Computed values

Within r2SCAN meta-GGA, ZrTiNb in Pm is found to have a plasma frequency of 2.97 eV, a √⟨v_F²⟩ of 2.38 ×10⁵ m/s, a bulk resistivity × electron mean free path of 14.5 ×10⁻¹⁶ Ω m², a ħω_p,min of 2.08 eV, a maximum plasma frequency of 3.68 eV and a product of resistivity and electron mean free path along the most favourable axis of 9.93 ×10⁻¹⁶ Ω m². Within r2SCAN meta-GGA, MgRh6Ir in Fm-3m is found to have a plasma frequency of 7.46 eV, a √⟨v_F²⟩ of 5.90 ×10⁵ m/s and a bulk resistivity × electron mean free path of 5.53 ×10⁻¹⁶ Ω m². Within r2SCAN meta-GGA, Cr2TiTe4 in Cm is found to have a plasma frequency of 1.04 eV, a √⟨v_F²⟩ of 1.94 ×10⁵ m/s, a bulk resistivity × electron mean free path of 106 ×10⁻¹⁶ Ω m², a ħω_p,min of 0.91 eV, a maximum plasma frequency of 1.19 eV and a product of resistivity and electron mean free path along the most favourable axis of 103 ×10⁻¹⁶ Ω m². Within r2SCAN meta-GGA, Pd2ZnSi in Cmcm is found to have a plasma frequency of 4.74 eV, a √⟨v_F²⟩ of 7.56 ×10⁵ m/s, a bulk resistivity × electron mean free path of 17.4 ×10⁻¹⁶ Ω m², a ħω_p,min of 4.19 eV, a maximum plasma frequency of 5.05 eV and a product of resistivity and electron mean free path along the most favourable axis of 15.3 ×10⁻¹⁶ Ω m². Within r2SCAN meta-GGA, EuFe2As2 in I4/mmm is found to have a plasma frequency of 1.33 eV, a √⟨v_F²⟩ of 2.60 ×10⁵ m/s, a bulk resistivity × electron mean free path of 75.9 ×10⁻¹⁶ Ω m², a ħω_p,min of 1.29 eV, a maximum plasma frequency of 1.42 eV and a product of resistivity and electron mean free path along the most favourable axis of 74.5 ×10⁻¹⁶ Ω m². As measured, it has a plasma energy of 1.74 eV (single crystal, in the basal plane, 295 K, Drude-Lorentz fit of ab-plane optical conductivity). Within r2SCAN meta-GGA, BaPd2Zn2 in I4/mmm is found to have a plasma frequency of 4.03 eV, a √⟨v_F²⟩ of 6.20 ×10⁵ m/s, a bulk resistivity × electron mean free path of 20.3 ×10⁻¹⁶ Ω m², a ħω_p,min of 3.19 eV, a maximum plasma frequency of 4.39 eV and a product of resistivity and electron mean free path along the most favourable axis of 17.3 ×10⁻¹⁶ Ω m². Within r2SCAN meta-GGA, Sc4AlSnN2 in P-6m2 is found to have a plasma frequency of 3.89 eV, a √⟨v_F²⟩ of 4.72 ×10⁵ m/s, a bulk resistivity × electron mean free path of 16.2 ×10⁻¹⁶ Ω m², a ħω_p,min of 1.62 eV, a maximum plasma frequency of 4.62 eV and a product of resistivity and electron mean free path along the most favourable axis of 11.7 ×10⁻¹⁶ Ω m². Mg3Au2Ga3 in Cmcm was studied in r2SCAN meta-GGA, where its plasma frequency equals 5.34 eV, its √⟨v_F²⟩ equals 7.92 ×10⁵ m/s, its bulk resistivity × electron mean free path equals 15.0 ×10⁻¹⁶ Ω m², its ħω_p,min equals 4.11 eV, its maximum plasma frequency equals 6.16 eV and its product of resistivity and electron mean free path along the most favourable axis equals 12.1 ×10⁻¹⁶ Ω m². Within r2SCAN meta-GGA, SrMgPt in P4/nmm is found to have a plasma frequency of 3.89 eV, a √⟨v_F²⟩ of 6.79 ×10⁵ m/s, a bulk resistivity × electron mean free path of 23.1 ×10⁻¹⁶ Ω m², a ħω_p,min of 2.84 eV, a maximum plasma frequency of 4.32 eV and a product of resistivity and electron mean free path along the most favourable axis of 19.3 ×10⁻¹⁶ Ω m². FePd2Pt8 in C2/m was studied in r2SCAN meta-GGA, where its plasma frequency equals 4.03 eV, its √⟨v_F²⟩ equals 3.02 ×10⁵ m/s, its bulk resistivity × electron mean free path equals 11.1 ×10⁻¹⁶ Ω m², its ħω_p,min equals 3.81 eV, its maximum plasma frequency equals 4.23 eV and its product of resistivity and electron mean free path along the most favourable axis equals 10.7 ×10⁻¹⁶ Ω m². Within r2SCAN meta-GGA, Ti3Co20B6 in Fm-3m is found to have a plasma frequency of 2.46 eV, a √⟨v_F²⟩ of 2.06 ×10⁵ m/s, a bulk resistivity × electron mean free path of 21.3 ×10⁻¹⁶ Ω m² and a transport spin polarization of 81 %. Within r2SCAN meta-GGA, La2Rh3IrSi4 in P-4m2 is found to have a plasma frequency of 4.02 eV, a √⟨v_F²⟩ of 4.05 ×10⁵ m/s, a bulk resistivity × electron mean free path of 13.7 ×10⁻¹⁶ Ω m², a ħω_p,min of 2.15 eV, a maximum plasma frequency of 4.68 eV and a product of resistivity and electron mean free path along the most favourable axis of 10.5 ×10⁻¹⁶ Ω m². Cr5SnS8 in Cm was studied in r2SCAN meta-GGA, where its plasma frequency equals 1.32 eV, its √⟨v_F²⟩ equals 2.80 ×10⁵ m/s, its bulk resistivity × electron mean free path equals 91.3 ×10⁻¹⁶ Ω m², its ħω_p,min equals 0.15 eV, its maximum plasma frequency equals 2.20 eV and its product of resistivity and electron mean free path along the most favourable axis equals 33.9 ×10⁻¹⁶ Ω m². Ca2MnIr3Ga4 in P-4m2 was studied in r2SCAN meta-GGA, where its plasma frequency equals 3.03 eV, its √⟨v_F²⟩ equals 3.75 ×10⁵ m/s, its bulk resistivity × electron mean free path equals 21.3 ×10⁻¹⁶ Ω m², its ħω_p,min equals 2.00 eV, its maximum plasma frequency equals 3.43 eV and its product of resistivity and electron mean free path along the most favourable axis equals 17.0 ×10⁻¹⁶ Ω m². Within r²SCAN+rVV10, NiAgSb6 in C2/m is found to have a plasma frequency of 3.65 eV, a √⟨v_F²⟩ of 5.21 ×10⁵ m/s, a bulk resistivity × electron mean free path of 20.8 ×10⁻¹⁶ Ω m², a ħω_p,min of 3.43 eV, a maximum plasma frequency of 3.90 eV and a product of resistivity and electron mean free path along the most favourable axis of 18.2 ×10⁻¹⁶ Ω m². V12Rh3Si in Pmmm was studied in r2SCAN meta-GGA, where its plasma frequency equals 2.43 eV, its √⟨v_F²⟩ equals 2.04 ×10⁵ m/s, its bulk resistivity × electron mean free path equals 18.6 ×10⁻¹⁶ Ω m², its ħω_p,min equals 1.58 eV, its maximum plasma frequency equals 2.78 eV and its product of resistivity and electron mean free path along the most favourable axis equals 14.5 ×10⁻¹⁶ Ω m². Within r2SCAN meta-GGA, V8Mo in I4/mmm is found to have a plasma frequency of 4.44 eV, a √⟨v_F²⟩ of 2.79 ×10⁵ m/s, a bulk resistivity × electron mean free path of 7.58 ×10⁻¹⁶ Ω m², a ħω_p,min of 3.71 eV, a maximum plasma frequency of 5.61 eV and a product of resistivity and electron mean free path along the most favourable axis of 4.69 ×10⁻¹⁶ Ω m². Within r2SCAN meta-GGA, Mg5Rh2AgIn2 in P4/mbm is found to have a plasma frequency of 4.14 eV, a √⟨v_F²⟩ of 6.17 ×10⁵ m/s, a bulk resistivity × electron mean free path of 19.8 ×10⁻¹⁶ Ω m², a ħω_p,min of 2.95 eV, a maximum plasma frequency of 5.84 eV and a product of resistivity and electron mean free path along the most favourable axis of 10.6 ×10⁻¹⁶ Ω m². Mg8Ir2Cu in C2/m was studied in r2SCAN meta-GGA, where its plasma frequency equals 4.68 eV, its √⟨v_F²⟩ equals 6.60 ×10⁵ m/s, its bulk resistivity × electron mean free path equals 15.6 ×10⁻¹⁶ Ω m², its ħω_p,min equals 4.29 eV, its maximum plasma frequency equals 5.01 eV and its product of resistivity and electron mean free path along the most favourable axis equals 13.5 ×10⁻¹⁶ Ω m². Within r2SCAN meta-GGA, TaRuRhGa in I-4m2 is found to have a plasma frequency of 4.61 eV, a √⟨v_F²⟩ of 6.78 ×10⁵ m/s, a bulk resistivity × electron mean free path of 15.8 ×10⁻¹⁶ Ω m², a ħω_p,min of 1.59 eV, a maximum plasma frequency of 7.66 eV and a product of resistivity and electron mean free path along the most favourable axis of 5.74 ×10⁻¹⁶ Ω m². Within r2SCAN meta-GGA, ZrNi15Ge4 in P4/mmm is found to have a plasma frequency of 1.76 eV, a √⟨v_F²⟩ of 1.57 ×10⁵ m/s, a bulk resistivity × electron mean free path of 29.2 ×10⁻¹⁶ Ω m², a ħω_p,min of 1.25 eV, a maximum plasma frequency of 1.97 eV and a product of resistivity and electron mean free path along the most favourable axis of 24.7 ×10⁻¹⁶ Ω m². Mg2AuAl in P63/mmc was studied in r2SCAN meta-GGA, where its plasma frequency equals 4.93 eV, its √⟨v_F²⟩ equals 8.22 ×10⁵ m/s, its bulk resistivity × electron mean free path equals 18.9 ×10⁻¹⁶ Ω m², its ħω_p,min equals 3.26 eV, its maximum plasma frequency equals 5.59 eV and its product of resistivity and electron mean free path along the most favourable axis equals 15.9 ×10⁻¹⁶ Ω m². Within r2SCAN meta-GGA, Ca2IrZn6 in P-3m1 is found to have a plasma frequency of 4.57 eV, a √⟨v_F²⟩ of 6.54 ×10⁵ m/s, a bulk resistivity × electron mean free path of 16.2 ×10⁻¹⁶ Ω m², a ħω_p,min of 4.45 eV, a maximum plasma frequency of 4.79 eV and a product of resistivity and electron mean free path along the most favourable axis of 15.2 ×10⁻¹⁶ Ω m². Within r2SCAN meta-GGA, eta-Nb3Fe3N is found to have a plasma frequency of 2.19 eV, a √⟨v_F²⟩ of 2.43 ×10⁵ m/s, a bulk resistivity × electron mean free path of 26.4 ×10⁻¹⁶ Ω m² and a transport spin polarization of 98 %.